First-principles data

Q: What does DFT (PBE) give for PbSrO3 (space group Pm-3m, No. 221) (remark: doubtful)?
A: The density of states within about 0.2 eV of the Fermi level is 0.129 states/eV per atom.

Q: What does PET-MAD-S 1.6 (machine-learned potential) give for SnNaFBr2 (space group P4/mmm, No. 123)?
A: The formation energy is -1.57 eV per atom.

Q: What does SCC-DFTB (tight binding) give for Ag ([001] axis strained uniaxially by +2%)?
A: The volume is 19.3 Å³ per atom.
Experimentally, unstrained Ag (Fm-3m) has a volume of 16.87 Å³/atom (diffraction).

Task: estimate the SevenNet-0 (machine-learned potential) result for ordered Cd0.75Hg0.25Te (space group Pm, No. 6) ([010] axis strained uniaxially by -1.5%).
Answer: energy relative to the unstrained cell 0.711 meV/atom and uniaxial stress, positive in tension -0.413 GPa

Q: What does HSE06 hybrid DFT give for a sheet of CuF2 (lattice parameters set to AgF2 values)?
A: The largest spin moment on one atom is 0.816 μB.

Task: estimate the PBE+D3 result for BiSb3SeTe5 (space group Cm, No. 8) (remark: doubtful: the gap is so narrow that the bands may be crossed or inverted).
Answer: calculated smallest direct gap 0.121 eV

Q: What does BLYP give for ordered AlP0.75As0.25 (space group R3m, No. 160)?
A: The elastic constant C13 is 30.58 GPa, the elastic constant C33 is 149.2 GPa, the elastic constant C44 is 41.93 GPa, the Poisson's ratio (Hill average) is 0.226, the Vickers hardness (empirical estimate) is 7.091 GPa and the longitudinal speed of sound in a polycrystal is 7.237 km/s.

Q: What does DFT-LDA give for a sheet of GeSe (uniaxial strain εxx = +1.6%, x ∥ shortest lattice vector)?
A: The mean electron effective mass is 0.22 electron masses.

Task: estimate the DFT (PBE) result for CdSn2S3 (space group P-3m1, No. 164).
Answer: lowest optical phonon at the zone centre (negative if imaginary) 40.15 cm⁻¹

Q: What does SevenNet-0 (machine-learned potential) give for ordered Ba0.5Sr0.5Hf0.5Ti0.5O3 (space group Pmmm, No. 47)?
A: The lowest optical phonon at the zone centre (negative if imaginary) is -273.1 cm⁻¹.

Task: estimate the DFT (PBEsol) result for MoTiN2 (space group C2/m, No. 12) (+1.6% equibiaxial strain in (100)).
Answer: lattice constant a 9.701 Å, lattice constant b 5.748 Å, lattice constant c 5.626 Å, density 7.277 g/cm³, mean distance to the nearest neighbour 2.145 Å and shortest distance from N to its first shell of neighbours 2.128 Å

Q: What does DFT (PBEsol) give for zincblende HgSe (+1.5% equibiaxial strain in (001))?
A: The volume is 29.0 Å³ per atom.
As measured, unstrained HgSe (F-43m) has a volume of 28.07 Å³/atom (diffraction).